Computed values

When cubic C (Fd-3m) is calculated with PBEsol, the V/N is 5.6 Å³ per atom. Experimentally, it has a volume of 5.67 Å³/atom (313 K, diffraction).

When orthorhombic WTaTi (Imma) is calculated with EAM (force field), the V/N is 18.1 Å³ per atom.